{"formula": "ScInAl2N4", "sg": "P3m1, trigonal", "case": "biaxial ε∥ = -1.5%, (11-20) plane", "xc": "PET-MAD-S 1.6 (machine-learned potential)", "volume [Å³/atom]": 12.4}
{"formula": "CdMgF4", "sg": "Cmmm, orthorhombic", "xc": "PET-OMat-S (machine-learned potential)", "shear modulus (Hill average) [GPa]": 30.17, "Young's modulus (Hill average) [GPa]": 80.83, "Poisson's ratio (Hill average)": 0.340, "longitudinal speed of sound in a polycrystal [km/s]": 5.382, "transverse speed of sound in a polycrystal [km/s]": 2.651, "elastic Debye temperature [K]": 370.2}
{"formula": "w-AlN", "case": "biaxial ε∥ = +0.8%, (11-20) plane", "xc": "DFT (PBEsol)", "calculated band gap [eV]": 4.05, "experimental value": "unstrained AlN (P63mc): band gap = 6.19 eV (7 K)"}
{"formula": "Zn2SSe", "sg": "P3m1, trigonal", "case": "biaxial ε∥ = +1.5%, (0001) plane", "xc": "DFT-LDA", "volume [Å³/atom]": 20.7}
{"formula": "Pb2CoAs2O8", "sg": "C2/m", "xc": "r2SCAN meta-GGA", "net magnetic moment [μB/atom]": 0.00}
{"formula": "Li4Na2HgPb", "sg": "P4/mmm, tetragonal", "case": "biaxial ε∥ = +1.6%, (001) plane", "xc": "SCAN", "volume [Å³/atom]": 20.8}
{"formula": "rock-salt PbSe", "sg": "Fm-3m", "xc": "DFT (PBEsol)", "remark": "doubtful: it includes the strain energy of another functional's geometry", "energy relative to the Pm-3m structure [meV/atom]": -219.2}
{"formula": "low cristobalite (SiO2)", "case": "-1.2% axial strain in the [100] direction", "xc": "PET-MAD-S 1.6+D3(BJ) (machine-learned potential)", "energy relative to the unstrained cell [meV/atom]": 0.337, "uniaxial stress, positive in tension [GPa]": -0.666}
{"formula": "VTaSi2", "sg": "Pmmm, orthorhombic", "xc": "AM05", "calculated band gap [eV]": 0.00}
{"formula": "Pd5Al3", "sg": "Pbam", "xc": "PET-OMat-S (machine-learned potential)", "volume [Å³/atom]": 14.6}
{"formula": "Sc2GaN3", "sg": "P-3m1, trigonal", "xc": "DFT (PBEsol)", "elastic constant C33 [GPa]": 431.5, "elastic constant C44 [GPa]": 99.10}
{"formula": "ZrTiSi2", "sg": "Pmn21", "case": "-1% biaxial strain in the (010) plane", "xc": "optB88-vdW", "density of states within about 0.2 eV of the Fermi level [states/eV per atom]": 0.308}